| compound | symmetry | system | lab value | theory | result |
|---|---|---|---|---|---|
| ordered Sn0.25Si0.75C | P-43m | -0.5% uniaxial deformation along [111] | - | GGA-PBEsol | lattice constant a 4.518 Å; density 4.521 g/cm³; mean distance to the nearest neighbour 1.933 Å; shortest distance from Sn to its first shell of neighbours 2.099 Å; longest distance from Sn to its first shell of neighbours 2.102 Å; mean transverse strain 0.068 % |
| AgNaO | I4/mmm | +1% uniaxial deformation along [001] | unstrained AgNaO (I4/mmm): a = 9.52, c = 4.617 Å | GGA-PBE | lattice constant a 9.540 Å; lattice constant c 4.740 Å; density 4.522 g/cm³; mean distance to the nearest neighbour 2.183 Å; shortest distance from Na to its first shell of neighbours 2.388 Å; longest distance from Na to its first shell of neighbours 2.388 Å |
| NiAs-type CrTe | - | +1% uniaxial deformation along [11-20] | unstrained CrTe (NiAs-type hexagonal, P63/mmc): a = 3.997, c = 6.222 Å | r²SCAN | lattice constant a 4.120 Å; lattice constant c 6.426 Å; density 6.266 g/cm³; mean distance to the nearest neighbour 2.865 Å; shortest distance from Te to its first shell of neighbours 2.865 Å; longest distance from Te to its first shell of neighbours 2.885 Å |
| CuNiZr | P-62m | -0.75% uniaxial deformation along [1-100] | - | GGA-PBE | lattice constant a 6.725 Å; lattice constant c 3.457 Å; density 7.821 g/cm³; mean distance to the nearest neighbour 2.545 Å; shortest distance from Zr to its first shell of neighbours 2.684 Å; longest distance from Zr to its first shell of neighbours 2.939 Å |